formula & space group & theory & volume [Å³/atom] & measured \\
\hline
Br1 Cl2 Cs1 Cu1 & Cmcm, no. 63 & PET-OMat-S (machine-learned potential) & 30.9 & - \\
SnSiO4 & Pmmm & r²SCAN & 10.1 & - \\
Cd2 Se1 Te1 & P3m1, no. 156 & GGA-PBEsol & 31.1 & - \\
As4 Br3 Cl1 Mg8 & R$\bar{3}$m, no. 166 & PBE+D3 & 22.6 & - \\
HfSiO4 & Ima2 & GGA-PBE & 25.5 & HfSiO4 (I41/amd): volume = 10.73 Å³/atom (diffraction) \\
PbSb2O6-type SrSb2O6 & P-31m & PET-OMat-S+D3(BJ) (machine-learned potential) & 14.7 & volume = 14.35 Å³/atom (294 K, diffraction) \\
Ag1 Al1 F5 K1 & Pmmm, no. 47 & r²SCAN & 14.9 & - \\
Ge4 Ti1 V1 & F222, no. 22 & MACE-MPA-0 (machine-learned potential) & 15.4 & - \\
rock-salt CaTe & Fm-3m & LDA & 30.3 & volume = 31.93 Å³/atom (diffraction) \\
Al3 As7 Ga4 In1 Sb1 & Pm, no. 6 & GGA-PBEsol & 24.1 & - \\
Pb2 S3 Sn1 & Immm, no. 71 & PW91 & 26.3 & - \\
Al2 Mg1 & P$\bar{3}$m1, no. 164 & PET-MAD-S 1.6 (machine-learned potential) & 17.9 & - \\
C2 Ge1 N4 & Pn$\bar{3}$m, no. 224 & WC & 23.3 & - \\
FeB-type HfSi & - & GGA-PBE & 17.1 & volume = 16.97 Å³/atom (diffraction) \\
α-cristobalite SiO$_{2}$ & - & GGA-PBEsol & 12.7 & volume = 14.36 Å³/atom (301 K, diffraction) \\
C3 Si5 & P$\bar{4}$3m, no. 215 & GGA-PBEsol & 12.5 & - \\
Al1 Bi1 Ga1 O6 Sc1 & R3, no. 146 & WC & 11.0 & - \\
Ni2 Pd1 & P$\bar{3}$m1, no. 164 & MEAM (force field) & 12.5 & - \\
Al1 Ga2 Li3 O1 S5 & Cm, no. 8 & GGA-PBEsol & 15.0 & - \\
MoSTe & P-3m1 & LDA & 20.4 & - \\
Hg1 Se1 Te1 Zn1 & R3m, no. 160 & GGA-PBE & 29.9 & - \\
C10 Si8 Sn1 Ta1 & Pm, no. 6 & MACE-MPA-0 (machine-learned potential) & 11.5 & - \\
ZnIn2S4 & P63mc & r²SCAN+D3(BJ)-ATM & 22.8 & volume = 22.63 Å³/atom (diffraction) \\
H3 Mg1 Ni1 & Pm$\bar{3}$m, no. 221 & GGA-PBEsol & 7.3 & - \\
CsCdBr3 & P63/mmc & PET-MAD-S 1.6 (machine-learned potential) & 35.1 & CsCdBr3 (P63mc): volume = 34.87 Å³/atom (293 K, diffraction) \\
Ge2 Si1 Sn1 & Pmn2$_{1}$, no. 31 & r²SCAN & 24.7 & - \\
Na2TaNbO6 & C2 & MACE-MPA-0 (machine-learned potential) & 14.1 & - \\
Ge2 O8 Si1 Sn1 & Pm, no. 6 & MACE-MPA-0+D3(BJ) (machine-learned potential) & 9.8 & - \\
Ba1 Sr1 & Pm$\bar{3}$m, no. 221 & revPBE & 55.9 & - \\
galena (PbS) & - & GGA-PBE & 27.0 & volume = 25.98 Å³/atom (200 K, diffraction) \\
Al1 Ga1 In4 P6 & P1, no. 1 & GGA-PBEsol & 23.6 & - \\
PtFeCo5Ni & Immm & GGA-PBEsol & 11.2 & - \\